According to PBEsol, tetragonal CuMnSb (I-4m2, tetragonal) (uniaxially strained by +2% along [001]) has a unit-cell edge length a of 4.213 Å, a lattice constant c of 6.057 Å, a ρ of 7.421 g/cm3, a mean nearest-neighbour distance of 2.594 Å, a min. Sb–1NN distance of 2.594 Å and a longest Sb bond length in the first coordination shell of 2.594 Å. According to PBE, CrVO3 (R3) has a mean density of states in a window of roughly ±0.2 eV centred on E$_F$ of 0.722 states/eV per atom, a spin polarization near the Fermi level of 24.40 % and a largest on-site spin moment of 2.165 μ_B. At the MACE-MPA-0 (machine-learned potential) level, tetragonal ordered Ba$_{0.5}$Sr$_{0.5}$O$_2$ (I422, tetragonal) shows a volume per atom of 15.6 Å³/atom. According to MACE-MPA-0 (machine-learned potential), orthorhombic HfTaTiO$_6$ (Imm2, orthorhombic) has a formation energy per atom of -3.12 eV atom⁻¹. According to r²SCAN, tetragonal Ti$_5$B$_2$Si (I4/mcm, tetragonal) has a ρ of 4.476 g/cm3, a mean nearest-neighbour distance of 2.282 Å, a unit-cell edge length a of 6.083 Å, a lattice constant c of 11.59 Å and a mean first-shell distance at the Ti site of 2.539 Å. At the RPBE level, SnMoS4 (Imma) shows a mean density of states in a window of roughly ±0.4 eV centred on E$_F$ of 0.496 states/eV per atom. According to r²SCAN, trigonal SnSi$_5$ (P3m1, trigonal) (-1.2% (0001) biaxial strain) has a strain perpendicular to the (0001) plane of 0.499 %. At the PBEsol level, Nb4AsP3 (C2) (-2% biaxial strain in the (010) plane) shows an energy relative to the unstrained structure of 15.51 meV/atom and a ⟨σ$_∥$⟩ (tension positive) of -7.606 GPa. According to PBEsol, rocksalt lanthanum bismuthide has a volume per atom of 35.2 Å³/atom. According to LDA, rhombohedral ordered Mg$_{0.5}$Zn$_{0.5}$Se (R3m, rhombohedral) has a hole conductivity effective mass (directional harmonic mean) of 0.318 m_e, a Voigt–Reuss–Hill shear modulus of 17.59 GPa, an isotropic Young's modulus in the Voigt–Reuss–Hill (VRH) scheme of 48.30 GPa, an elastic stiffness coefficient c$_{11}$ of 93.40 GPa and an elastic stiffness coefficient c$_{12}$ of 50.01 GPa. According to PBEsol, tetragonal In$_2$GaYN$_4$ (I-4, tetragonal) has a conduction-band effective mass of 0.22 m_e. At the PBEsol level, orthorhombic iron(III) niobate (Cmmm, orthorhombic) (spin-paired calculation) shows a calculated band gap of 0.00 eV. In experiments on FeNbO4 (phase not stated), the optical gap is 2.05 eV (indirect, photoelectrolysis quantum efficiency). At the MACE-MPA-0+D3(BJ) (machine-learned potential) level, monoclinic GdGa$_3$O$_6$ (Cm, monoclinic) (remark: without LO-TO splitting) shows a highest-frequency Γ mode without LO–TO splitting of 686 cm-1. According to PBE+D3, wurtzite InP (P63mc) has a volume per atom of 25.8 Å³/atom. Experimentally, InP (F-43m) has a volume of 25.27 Å³/atom (diffraction). According to MACE-MPA-0 (machine-learned potential), rhombohedral Fe$_4$CSi$_3$ (R3, rhombohedral) has a bulk modulus of 165 GPa. According to PET-OMAD-S (machine-learned potential), TaWAl4 (Cmmm) has a volume per atom of 15.5 Å³/atom.